Computed values

When the (10-10) surface of AlGa5N6 (P31m) (14.4 Å film) is calculated with DFT (PBE), the EA is 3.96 eV. We ran DFT (PBEsol) on neutral H at an interstitial site in MgCu2-type V2Zr (24-atom host supercell, V-rich regime) and found that its energy of formation is -0.85 eV. We ran r2SCAN meta-GGA on the CuAgZr4 (100) surface (#12) (22.7 Å thick film) and found that its vacuum work function is 3.80 eV. When the CaF2-type platinum dialuminide (110) surface (10.4 Å thick film) is calculated with DFT (PBEsol), the vacuum work function is 4.55 eV. We ran PET-MAD-S 1.6 (machine-learned potential) on the (110) surface of L10 AuCu (P4/mmm) (8.0 Å film) and found that its surface energy per unit area is 1.32 J/m^2. We ran DFT (PBEsol) on the NbHfCN (11-20) surface (#187) (5.6 Å thick film) and found that its D(E) averaged from about 0.2 eV below to about 0.2 eV above EF is 0.356 states/eV per atom. We ran DFT (PBEsol) on Al substituting for Ti in TiSiC2 (P3m1) (1 in 9) and found that its ΔE_sub is 1.49 eV. We ran PBE0@PBE on MgCd2S3 (Cm) and found that its theoretical energy band gap is 3.39 eV. When a neutral Mg interstitial in h-MgO (P63/mmc) (32-atom cell) is calculated with r2SCAN meta-GGA (remark: doubtful), the net spin magnetisation per cell is 0.296 μ_B and the largest local spin magnetic moment μ_spin is 0.005 μ_B. We ran HSE06 hybrid DFT on FeMnSSe (R3m) and found that its largest local spin magnetic moment μ_spin is 4.127 μ_B. We ran HSE06@PBE on ordered Ga0.25Al0.75N (#31) and found that its theoretical largest energy gap near the Fermi level is 4.765 eV and its theoretical energy gap between occupied and unoccupied states is 4.765 eV. As measured, Ga0.25Al0.75N (alloy, wurtzite, P63mc) has a band gap of 5.25 eV (film, 300 K, deep-UV photoluminescence). We ran rev-vdW-DF2 on a nanosheet of Fe2PBr (#99) (3 monolayers) and found that its cleaving energy is 0.53 J/m^2. When the ordered Ba0.5Sr0.5F2 (11-20) surface (#166) (6.4 Å thick film) is calculated with revTPSS, the ionization potential is 6.17 eV. When the (001) surface of θ-Al2O3 (C2/m) (11.0 Å film) is calculated with DFT (PBEsol), the theoretical Eg^dir is 2.646 eV. In experiments on bulk Al2O3 (sapphire, R-3c), the band gap is 9.0 eV (300 K). We ran DFT (PBE) on ordered Sc0.6Al0.4N (#12) and found that its enthalpy of formation is -1.55 eV atom⁻¹. When cobalt sulfoantimonide (#198) is calculated with HSE06 hybrid DFT, the theoretical energy band gap is 1.31 eV. Measurements on CoSbS (Pbca) find a band gap of 0.69 eV (undoped, from high-temperature resistivity, Arrhenius fit of resistivity).